DFT results

| Formula | Space group | Case | Theory | Remark | Result | measured |
|---|---|---|---|---|---|---|
| MgZr2Ga | P4/mmm | - | GGA-PBEsol | without LO-TO splitting | highest-frequency Γ mode without LO–TO splitting 311 1/cm | - |
| antifluorite magnesium methanide | - | - | evGW0@r2SCAN | - | computed bandgap energy 1.5 eV | - |
| MgCd₂Sn | No. 123 | cell parameters taken from MgAg₂Sn | GGA-PBEsol | - | product of resistivity and electron mean free path in the ab plane 8.367 10⁻¹⁶ Ω m²; ρ × λ parallel to the c axis 7.628 10⁻¹⁶ Ω m² | - |
| Sn₃S₃Se₂Te | No. 156 | - | PET-MAD-S 1.6 (machine-learned potential) | doubtful: it includes the strain energy of another functional's geometry | ΔEf -0.4 eV atom⁻¹ | - |
| gallium orthovanadate | No. 12 | - | HSE | - | highest zone-center phonon frequency of the computed cell 1012 1/cm | - |
| ordered Mg₀.₇₅Zn₀.₂₅O | No. 166 | - | M06-SX | - | computed bandgap energy 5.7 eV | - |
| TiMoCN | No. 99 | - | HSE | - | computed bandgap energy 0.0 eV | - |
| NbVFe₂Sb₂ | No. 115 | - | GGA-PBEsol | - | mean atomic volume 16 Å³ per atom | - |
| Li₂H₆PtO₆ | No. 147 | ε_biax = -2.25% in the (0001) plane, all other strains zero | MACE-MPA-0+D3(BJ) (machine-learned potential) | without LO-TO splitting | highest-frequency Γ mode without LO–TO splitting 3263 1/cm | - |
| B20 nickel monosilicide | No. 198 | under uniaxial strain of -2.4% in the [111] direction | r2SCAN+rVV10 | - | electronic density of states near the Fermi level (within about 0.2 eV) 0.303 states/eV per atom | - |
| ordered Cd₀.₂₅Mg₀.₇₅Se₀.₂₅Te₀.₇₅ | No. 156 | - | GGA-PBEsol | - | mean atomic volume 32 Å³ per atom | - |
| MgZnCuInS4 | I-4 | - | DFT-LDA | - | hole conductivity effective mass (directional harmonic mean) 0.403 m₀; modulus of rigidity (Hill average) 26.81 GPa; isotropic Young's modulus in the Voigt–Reuss–Hill (VRH) scheme 72.17 GPa; highest zone-center phonon frequency of the computed cell 361.1 1/cm; Mg₂CuInS₄–Zn₂CuInS₄ mixing energy (I4̄2m endmembers as reference) 0.798 meV/atom; ν_VRH 0.346 | - |
| SnGe₆C | No. 8 | - | r²SCAN | - | highest zone-center phonon frequency of the computed cell 625.6 1/cm | - |
| TiTaCu | P4/nmm | at 9 GPa | HISS | without LO-TO splitting | highest-frequency Γ mode without LO–TO splitting 281 1/cm | - |
| AgHgBiF₆ | No. 143 | - | r²SCAN | - | lowest ω_opt(Γ) (< 0 if imaginary) 19.76 1/cm; direction-averaged optical dielectric constant 3.581; isotropically averaged refractive index n(λ → ∞) 1.892 | - |
| ScInS₂ | No. 166 | - | MACE-MPA-0+D3(BJ) (machine-learned potential) | - | modulus of rigidity (Hill average) 28.52 GPa; isotropic Young's modulus in the Voigt–Reuss–Hill (VRH) scheme 71.32 GPa; C11 93.80 GPa; C12 22.06 GPa; C13 23.20 GPa; C33 104.2 GPa | - |
| TiZrSnS2Se4 | Cm | - | PET-OMat-S (machine-learned potential) | doubtful: it includes the strain energy of another functional's geometry | ΔEf -0.9 eV atom⁻¹ | - |
| Ba2IrCu | R3m | at 0.5 GPa | GGA-PBEsol | - | electronic density of states near the Fermi level (within about 0.2 eV) 0.441 states/eV per atom | - |
| NaGaSTe | No. 9 | - | HSE | - | Debye temperature (elastic) 191.1 K | - |
| BaRh2Si | R-3m | - | r²SCAN | - | ΔEf -0.6 eV atom⁻¹ | - |
| TaTiNbAu | No. 99 | - | PET-OMat-S (machine-learned potential) | - | mean atomic volume 18 Å³ per atom | - |
| Ir2O3 | R-3c | - | HSE | doubtful: it includes the strain energy of another functional's geometry | ΔEf -0.4 eV atom⁻¹ | - |
| SnB₂TiO₆ | No. 148 | (112̄0) plane strained biaxially by -1.6% | HISS | - | computed minimum direct energy gap 3.500 eV | - |
| TaZrN₂ | No. 26 | - | PET-OMAD-S (machine-learned potential) | without LO-TO splitting | highest-frequency Γ mode without LO–TO splitting 594 1/cm | - |
| elemental chlorine | No. 166 | - | rVV10 | - | mean atomic volume 28 Å³ per atom | Cl (Cmce): volume = 28.86 Å³/atom (113 K, diffraction) |
| ZrTi3S8 | R-3m | - | WC | - | K0 51 GPa | - |
| LiTiTe2 | P-3m1 | on the lattice of LiScTe2 | HSE | - | lowest ω_opt(Γ) (< 0 if imaginary) 81.47 1/cm | - |
| orthorhombic osmium diboride | No. 59 | (001) plane strained biaxially by +2% | r²SCAN | - | maximum first-shell bond length around osmium 2.292 angstrom; (001) out-of-plane strain -0.807 % | - |
| CaLaPdAg | No. 38 | - | GGA-PBEsol | - | lowest ω_opt(Γ) (< 0 if imaginary) 79.75 1/cm; λe-ph 0.324; electronic mean free path ℓ at 300 K 6.288 nm | - |
| tetrachloroplumbane | No. 15 | at 4.5 GPa | GW (G₀W₀@HSE06) | - | computed bandgap energy 3.4 eV | - |
| ordered CdGe₀.₅Si₀.₅As₂ | No. 82 | - | HSE | - | ΔEf -0.2 eV atom⁻¹ | - |
| ZrTaV4 | F-43m | - | GGA-PBEsol | - | a-axis length 7.150 angstrom; ρ_calc 8.649 g/cm^3; average nearest-neighbor distance ⟨dNN⟩ 2.673 angstrom | - |